Computed values

Hg₂SeTe(112̄0) surface (space group P3m1, No. 156), 6.7 Å slab | hybrid DFT (HSE06) | computed band gap E_g 1.74 eV
Hg5SeTe4 (space group Cm), (010) surface, 6.8 Å film | DFT-PBEsol | conduction band minimum below the vacuum level 4.25 eV
AlIn₂N₂P (space group Cm, No. 8) | DFT (LDA) | E_f -0.41 eV atom⁻¹
InScN₂(112̄0) surface (space group R3̄m, No. 166), 8.2 Å slab | DFT (r2SCAN) (remark: doubtful: it includes the strain energy of another functional's geometry) | surface energy γ 2.38 J/m2
WMo2 (space group Fmmm), (010) surface, 8.9 Å film | EAM (force field) | surface energy γ 2.31 J/m2
Ga3Al2P3As2 (space group Cm), Hg substituting for Ga (next to 3 As and 1 P), 16.7% Hg | DFT-PBE | computed largest energy gap near the Fermi level 0.848 eV | computed E_LUMO − E_HOMO 0.000 eV
FePd (space group P63/mmc) | DFT-PBEsol | electronic density of states near the Fermi level (within about 0.2 eV) 0.796 states/eV per atom | average Fermi velocity 3.616 10⁵ m/s | spin polarisation near the Fermi level -63.15 % | max. atomic spin moment m_s 2.823 μB [measured: FePd (P4/mmm): ordered moment = 3.01 μB (for Fe, extrapolated from room temperature to 0 K, by neutron diffraction)]
Ge₂Si₃(0 0 1) surface (space group C2/m, No. 12), 5.3 Å thick hydrogen-passivated film | HSE06@PBE | computed band gap E_g 3.05 eV
GeSi₃(112̄0) surface (space group R3m, No. 160), 7.8 Å thick hydrogen-passivated film | HSE06@PBE | valence band maximum below the vacuum level 5.01 eV
Hf4Se3STe4, sheet | DFT-PBEsol (remark: doubtful: it includes the strain energy of another functional's geometry) | enthalpy of mixing from the two-dimensional end members HfSeTe and HfSTe of the same structure type -0.280 meV/atom
BiTeCl (space group P63mc), sheet, 1 layer | PBE+D3(BJ) | electron effective mass m* 0.15 m0
In₃ScO₆ (space group R3, No. 146) | DFT-PBEsol | ⟨ε_∞⟩ 4.832 | mean long-wavelength refractive index 2.198 | linear birefringence (e-ray index minus o-ray index) -0.069
Nb₂TaN₃(0 1 0) surface (space group Amm2, No. 38), 7.4 Å slab | rev-vdW-DF2 (remark: doubtful: it includes the strain energy of another functional's geometry) | surface energy γ 3.39 J/m2
AlIn₃O₆ (space group R3, No. 146), neutral In vacancy (V_{In}) (site 1 of 3), 40-atom supercell, elemental reference states | MACE-MPA-0 (machine-learned potential) | formation energy 6.95 eV
InScYN₃(1 0 0) surface (space group C2/m, No. 12), 14.7 Å slab | DFT-PBEsol | valence band maximum below the vacuum level 3.21 eV
β-Si₃N₄, neutral Li at an interstitial site (Liᵢ), 28 atoms/cell | DFT-PBEsol | max. displacement of host atoms 0.065 Å
SnBaS₂(0 1 0) surface (space group P2₁/c, No. 14), 18.0 Å slab | DFT-PBE | computed smallest direct gap 1.808 eV [measured: bulk SnBaS2 (monoclinic, P21/c): band gap = 2.4 eV]
LiSbTe₂ (space group R3̄m, No. 166) | DFT-PBEsol | computed smallest direct gap 0.713 eV
Mn2PtNi (space group Pmmm), (110) surface, 8.3 Å film | DFT (LDA) (remark: doubtful) | electronic density of states near the Fermi level (within about 0.2 eV) 1.298 states/eV per atom
Co₄GeSi₃ (space group R3, No. 146), neutral Co vacancy (V_{Co}) (next to 6 Co, 1 Ge and 6 Si), 32-atom supercell, elemental reference states | DFT-PBE | formation energy 1.33 eV
Te2Se (space group C2), (100) surface, 14.4 Å film | PBE+D3 | valence band maximum below the vacuum level 4.70 eV
GaBN₂(112̄0) surface (space group P3m1, No. 156), 5.7 Å slab | vdW-DF-cx (remark: doubtful: it includes the strain energy of another functional's geometry) | surface energy γ 0.77 J/m2
GeSi₄C (space group P3m1, No. 156), In dopant on a Ge site (In_{Ge}), -2% biaxial strain in the (0001) plane (indexed on the ordered cell), 1 in 4 | DFT-PBE (remark: doubtful: it includes the strain energy of another functional's geometry) | ΔE_sub 1.24 eV
Mn₂BaSb₂ (space group I4/mmm, No. 139) | PBE0 | computed largest energy gap near the Fermi level 1.421 eV | computed E_LUMO − E_HOMO 1.421 eV | max. atomic spin moment m_s 4.351 μB [measured: band gap = 0.41 eV (tetragonal ThCr2Si2-type, four-probe electrical resistivity), ordered moment = 3.83 μB (tetragonal ThCr2Si2-type, single crystal, for Mn, 6 K, single-crystal neutron diffraction)]
AuCu3-type YIn3 (space group Pm-3m) | DFT-PBEsol | cell length a 4.553 Å | mass density 7.623 g/cm^3 | average nearest-neighbor distance 3.220 Å | shortest nearest-neighbor distance 3.220 Å [measured: a = 4.594 Å (300 K, X-ray diffraction)]
InGaSb₂(112̄0) surface (space group P3m1, No. 156), 6.8 Å slab | SevenNet-l3i5 (machine-learned potential) | surface energy γ 0.30 J/m2
Ga₃Te₂Se (space group Cm, No. 8) | PBE+D3(BJ) | E_f -0.38 eV atom⁻¹
AlB2N3 (space group I-4m2), (100) surface, 6.8 Å film | PET-OMAD-S+D3(BJ) (machine-learned potential) | surface energy γ 2.64 J/m2
Janus SnSSe (space group P3m1), sheet, 4 layers | PBE+D3(BJ) (remark: doubtful) | valence band maximum below the vacuum level 5.49 eV
hexagonal Gd₂O₃(0001) surface, 17.5 Å slab | LDA+U (remark: doubtful: it includes the strain energy of another functional's geometry) | surface energy γ 1.08 J/m2
AlGa₂In₃P₆ (space group Pm, No. 6) | DFT-PBE | electron effective mass m* 0.09 m0
Si (space group Ia-3), (001) surface, 10.0 Å film, hydrogen-capped | rev-vdW-DF2 | conduction band minimum below the vacuum level 3.84 eV